Simulation summary

| Compound | Space group | experiment | Functional | Average volume per atom [Å³ per atom] |
|---|---|---|---|---|
| ScNi5 | F-43m | ScNi5 (P6/mmm): volume = 12.34 Å³/atom (diffraction) | DFT (r2SCAN) | 12.2 |
| Fe4Al3Ge | Pmmm | - | DFT (r2SCAN) | 12.8 |